Formula & Space group & System & Theory & Volume per atom [Å3/atom] & experiment \\
\hline
zircon ScVO$_4$ & - & under biaxial strain of -1.5% in the (110) plane & GGA-PBEsol & 11 & unstrained ScVO4 (I41/amd): volume 11.72 Å³/atom (diffraction) \\
Mg3AsCl3 & Pm & - & GGA-PBEsol & 28 & - \\
CdIn$_4$P$_4$Se & No. 160 & - & PET-MAD-S 1.6 (machine-learned potential) & 26 & - \\
C$_6$H$_{10}$Cl$_4$N$_4$Pt & No. 2 & under 2 GPa pressure & r2SCAN+rVV10 & 11 & C6H10Cl4N4Pt (P-1) at ambient pressure: volume 12.77 Å³/atom (293 K, diffraction) \\